We ran PBE on Cu$_5$Zn$_8$ (I-43m) (biaxially strained by +0.5% in the (001) plane) and found that its atomic volume is 14 A^3/atom. When unstrained Cu5Zn8 (I-43m) is measured, the volume is 13.46 Å³/atom (diffraction).
When ordered InP$_{0.25}$Sb$_{0.75}$ (Amm2) is calculated with PET-OMat-S (machine-learned potential), the atomic volume is 34 A^3/atom.
We ran PBEsol on ScInAlN$_3$ (Imm2) (-1.5% axial strain in the [001] direction) and found that its atomic volume is 11 A^3/atom.
We ran PBE on L12 TiPt$_3$ (Pm-3m) (biaxially strained by -0.5% in the (110) plane) and found that its atomic volume is 15 A^3/atom. In experiments on unstrained TiPt3 (Pm-3m), the volume is 14.80 Å³/atom (diffraction).
We ran PBE on MgZn5Bi4 (P-42m) and found that its atomic volume is 29 A^3/atom.
When ordered AlP$_{0.5}$As$_{0.5}$ (R-3m) is calculated with PBEsol, the atomic volume is 17 A^3/atom.
We ran PET-OMAD-S (machine-learned potential) on silicon-XII (-0.5% axial strain in the [0001] direction) and found that its atomic volume is 18 A^3/atom. As measured, unstrained Si (Fd-3m) has a volume of 20.02 Å³/atom (298 K, diffraction).
We ran PBEsol on Co$_2$Pd$_3$Si$_{10}$ (I4/mmm) (biaxially strained by +1.6% in the (001) plane) and found that its atomic volume is 14 A^3/atom.
We ran MACE-MPA-0+D3(BJ) (machine-learned potential) on SnHf$_3$O$_8$ (P3m1) and found that its atomic volume is 30 A^3/atom.
When t-zirconia (-0.75% axial strain in the [110] direction) is calculated with PET-OMAD-S (machine-learned potential), the atomic volume is 11 A^3/atom. In the lab, unstrained ZrO2 (P42/nmc) shows a volume of 11.13 Å³/atom (diffraction).
We ran SevenNet-l3i5 (machine-learned potential) on ordered In$_{0.5}$Al$_{0.5}$N (P3m1) (+1% axial strain in the [0001] direction) and found that its atomic volume is 13 A^3/atom.
When CuAgInSn (P3m1) is calculated with LDA, the atomic volume is 20 A^3/atom.
When ordered ZrNbSi$_{1.5}$Ge$_{0.5}$ (Pm) is calculated with PBEsol, the atomic volume is 17 A^3/atom.
When VSnS4 (P3m1) (-0.75% biaxial strain in the (0001) plane) is calculated with PBE+D3(BJ), the atomic volume is 20 A^3/atom.
When TaTiSi$_2$ (Cmmm) (biaxially strained by +0.8% in the (010) plane) is calculated with LDA, the atomic volume is 15 A^3/atom.
When nickel disilicide (I4/mmm) is calculated with GFN1-xTB (tight binding) (remark: doubtful: it relaxed to a cell whose proportions differ from the given one's by over 8%), the atomic volume is 15 A^3/atom. Experiment gives NiSi2 (Fm-3m) a volume of 13.17 Å³/atom (diffraction).
We ran PBEsol on In$_2$Al$_2$PBi$_3$ (Pmm2) (biaxially strained by -1.2% in the (010) plane) and found that its atomic volume is 31 A^3/atom.
We ran r2SCAN on Cu9In2Sn (P-3m1) and found that its atomic volume is 14 A^3/atom.
When SnGeTe2 (Pmc21) is calculated with rev-vdW-DF2, the atomic volume is 30 A^3/atom.
We ran LDA on ordered Sn$_{0.25}$Ge$_{0.75}$ (P3m1) (biaxially strained by +0.8% in the (0001) plane) and found that its atomic volume is 25 A^3/atom.
When BaAl$_2$ZrO$_6$ (P4/mmm) (P = 5 GPa) is calculated with PBEsol, the atomic volume is 10 A^3/atom.
We ran r2SCAN on half-Heusler TbNiSb (F-43m) and found that its atomic volume is 21 A^3/atom. In the lab, it shows a volume of 21.11 Å³/atom (diffraction).
When NiAgCu$_2$ (I-4m2) (-1.2% axial strain in the [110] direction) is calculated with EAM (force field), the atomic volume is 13 A^3/atom.
We ran optB88-vdW on ZnB4Sn (Pmmm) (at 4 GPa) and found that its atomic volume is 11 A^3/atom.
When CuAu-type NiPt (ferromagnetic (001) sheets with alternating magnetization) is calculated with RPBE (remark: doubtful: the cell isn't fully relaxed), the atomic volume is 14 A^3/atom.
When Ag$_2$CuSn (Pmn2$_1$) (biaxially strained by -2.4% in the (001) plane) is calculated with PBEsol, the atomic volume is 17 A^3/atom.
When quartz-type germanium dioxide is calculated with rigid-ion Morse (force field), the atomic volume is 17 A^3/atom. Experimentally, it has a volume of 13.54 Å³/atom (298 K, diffraction).
We ran PBE on zircon-type BTaO$_4$ and found that its atomic volume is 9 A^3/atom. As measured, it has a volume of 8.82 Å³/atom (diffraction).
When GeSiC2 (P-4m2) (-0.75% biaxial strain in the (001) plane) is calculated with LDA, the atomic volume is 11 A^3/atom.
We ran PBE on W$_6$C$_5$ (C2/m) and found that its atomic volume is 11 A^3/atom.
When CaF2-type cobalt disilicide (+0.5% axial strain in the [111] direction) is calculated with LDA, the atomic volume is 12 A^3/atom. In experiments on unstrained CoSi2 (Fm-3m), the volume is 12.87 Å³/atom (diffraction).
When FeNi$_2$Ge (P4/mmm) (biaxially strained by +1% in the (001) plane) is calculated with r2SCAN (remark: not the ground state; doubtful), the atomic volume is 12 A^3/atom.